First-principles data

## body-centered cubic Ag3PO4
r²SCAN+rVV10 results
volume: 13 Å³/atom
lab value: volume = 13.68 Å³/atom (diffraction)